AgCoO2 (R-3m): calculated and measured properties

Lattice constant c: calculated: r2SCAN 17.79 Å; PBEsol 18.34 Å | expt.: 18.336 Å (3-layer polytype, powder)
Lattice constant a: calculated: PBEsol 2.801 Å; r2SCAN 2.841 Å | expt.: 2.873 Å (3-layer polytype, powder)